Computed values

GdNiGa2 (Cmmm) was studied in PBE, where its volume equals 18.6 Å³/atom.

Pb2HfTiO6 (R3m) was studied in r2SCAN, where its volume equals 13.3 Å³/atom.

Within PBE+D3(BJ), Mo3ReS8 (Imm2) is found to have a volume of 17.2 Å³/atom.

Experimentally, unstrained HfO2 (P21/c) has a volume of 11.53 Å³/atom (diffraction). HfO2 (P42/nmc) (+2% biaxial strain in the (001) plane) was studied in r2SCAN, where its volume equals 11.3 Å³/atom.

PtNiSi2 (Pmn21) (biaxially strained by +4.5% in the (010) plane) was studied in MACE-MPA-0 (machine-learned potential), where its volume equals 14.5 Å³/atom.

Experimentally, WSi2 (I4/mmm) has a volume of 13.48 Å³/atom (diffraction). Within SCAN, C40 WSi2 is found to have a volume of 13.2 Å³/atom.

Within PBE, CaHgFe4O8 (R3m) is found to have a volume of 12.0 Å³/atom.

Within MACE-MPA-0 (machine-learned potential), Ta2W3N5 (Cm) (biaxially strained by +1.5% in the (010) plane) is found to have a volume of 10.5 Å³/atom.

As measured, unstrained SrTiO3 (Pm-3m) has a volume of 11.85 Å³/atom (diffraction). Within PW91, cubic SrTiO3 (-2% [110] uniaxial strain) is found to have a volume of 12.1 Å³/atom.

Within revPBE+D3(BJ), CsNaO8I2 (R-3m) is found to have a volume of 19.4 Å³/atom.

In experiments on TiO2 (P42/mnm), the volume is 10.39 Å³/atom (diffraction). TiO2 (Pnma) was studied in SevenNet-0 (machine-learned potential), where its volume equals 17.0 Å³/atom.

Within SevenNet-0 (machine-learned potential), PdPtNi2 (P2/m) is found to have a volume of 13.5 Å³/atom.

TiWN (P31m) (-2.4% biaxial strain in the (0001) plane) was studied in PET-MAD-S 1.6 (machine-learned potential), where its volume equals 11.8 Å³/atom.

In the lab, NiTiO3 (R-3) shows a volume of 10.08 Å³/atom (diffraction). ilmenite NiTiO3 was studied in PBE, where its volume equals 10.2 Å³/atom.

Within PET-OMat-S+D3(BJ) (machine-learned potential), AlB7N8 (Imm2) (under 8 GPa) is found to have a volume of 8.1 Å³/atom.

Within LDA, Fe2Co3Ni3 (Pmmm) is found to have a volume of 10.2 Å³/atom.